First-principles data

With PBEsol, we obtain for TiNbGaC (P-6m2) a bulk modulus of 175 GPa.
Calculations on scandium gallium oxide (ScGaO3) (Pcca) with PBEsol (remark: without LO-TO splitting) yield a highest zone-center phonon of 779 cm-1.
With LDA, we obtain for cobalt aluminum silicide (CoAlSi) (P21/m) (3 GPa) a density of states within about 0.2 eV of the Fermi level of 0.470 states/eV per atom.
Calculations on L12 Ni3Pd (Pm-3m) with LDA yield an elastic constant C12 of 197.9 GPa, an elastic constant C44 of 136.7 GPa, a largest spin moment on one atom of 0.658 μB, a Poisson's ratio (Hill average) of 0.317, a longitudinal speed of sound in a polycrystal of 5.966 km/s and a transverse speed of sound in a polycrystal of 3.090 km/s.
With PBEsol, we obtain for HfGeS (P4/nmm) (remark: without LO-TO splitting) a highest zone-center phonon of 306 cm-1.
Calculations on Sn3InO (Pm-3m) (+2% biaxial strain in the (001) plane, other dimensions held) with HSE06 yield a density of states within about 0.2 eV of the Fermi level of 0.361 states/eV per atom, an energy relative to the unstrained cell of 7.540 meV/atom and a mean in-plane stress, positive in tension of 2.571 GPa.
With HSE06, we obtain for BaAl2SiSe6 (P1) (+2.4% biaxial strain in the (010) plane) a calculated smallest direct gap of 3.507 eV, an energy relative to the unstrained cell of 4.785 meV/atom and a mean in-plane stress, positive in tension of 1.127 GPa.
With PBEsol, we obtain for the Mg-Hf-Pt-Zn compound MgHfPt4Zn2 (P4/mmm) a lowest optical phonon at the zone centre (negative if imaginary) of -38.70 cm⁻¹.
Calculations on LaPt4Ag (P-6m2) with PBEsol yield an elastic constant C33 of 307.2 GPa, an elastic constant C44 of 60.22 GPa, a Drude plasma energy (mean over directions) of 3.312 eV, a Drude plasma energy (in the basal plane) of 3.096 eV, a Drude plasma energy (along c) of 3.705 eV and a resistivity times mean free path, ρλ (mean over directions) of 16.80 10⁻¹⁶ Ω m².
With SOGGA, we obtain for Sr6ZrO8 (Fm-3m) a mean electronic relative permittivity of 3.715, a long-wavelength refractive index (mean over directions) of 1.927 and a birefringence (extraordinary less ordinary index) of 0.000.
Calculations on titanium manganese telluride (TiMnTe4) (P-3m1) (0.5 GPa) with r2SCAN+rVV10 yield a volume of 26.6 Å³/atom.
With HSE06, we obtain for Lu4S3O4 (Amm2) a calculated band gap of 2.89 eV.
With r²SCAN, we obtain for the Ca-Mg-Sc compound CaMg6Sc (P-6m2) a formation energy of -0.03 eV/atom.
Calculations on rubidium cesium telluride (RbCsTe) (P4/nmm) with SevenNet-0 (machine-learned potential) yield a bulk modulus of 6 GPa.
Calculations on TiV3C4 (Pm-3m) with r²SCAN yield a longitudinal speed of sound in a polycrystal of 10.33 km/s, a transverse speed of sound in a polycrystal of 6.275 km/s and an elastic Debye temperature of 984.8 K.
Experimentally, unstrained Al4C3 (R-3m) has a band gap of 2.3 eV (single crystal, optical absorption). Calculations on rhombohedral Al4C3 ((10-10)-plane biaxial strain: +2%, cell clamped out of plane) with DD-r2SCANH yield a calculated band gap of 2.23 eV.
With optB88-vdW, we obtain for lead molybdenum fluoride (PbMoF6) (R-3) a density of states within about 0.2 eV of the Fermi level of 0.968 states/eV per atom, a spin polarisation near the Fermi level of 100 % and a largest spin moment on one atom of 1.708 μB.
With PBEsol, we obtain for ordered NaTa0.5Nb0.5O3 (Imm2) a volume of 12.3 Å³/atom.
Calculations on lithium lanthanum lutetium telluride (Li2LaLuTe4) (P2/m) with HISS yield a calculated smallest direct gap of 1.918 eV.
Calculations on Lu2OSeF2 (R-3m) with SevenNet-l3i5 (machine-learned potential) yield a lowest optical phonon at the zone centre (negative if imaginary) of 45.73 cm⁻¹.
With PBEsol, we obtain for ordered Al0.75In0.25P0.25As0.25Sb0.5 (Cm) a shear modulus (Hill average) of 30.21 GPa, a Young's modulus (Hill average) of 77.34 GPa, a highest zone-centre vibration of the computed cell of 353.2 cm⁻¹, an energy of mixing from In4PAsSb2 and Al4PAsSb2 in the Cm structure of 25.25 meV/atom, a Poisson's ratio (Hill average) of 0.280 and a Vickers hardness (empirical estimate) of 4.561 GPa.
Calculations on ordered Ga2.5Al0.5NP2 (P3m1) with SG4 (remark: without LO-TO splitting) yield a highest zone-center phonon of 614 cm-1.
Calculations on the Hf-Pd-Al compound HfPd2Al (I4/mmm) with LDA yield a density of states within about 0.4 eV of the Fermi level of 0.544 states/eV per atom.
Calculations on the Sc-Cu-Ag compound Sc2CuAg (P4/mmm) with HSE06 yield a calculated band gap of 0.00 eV.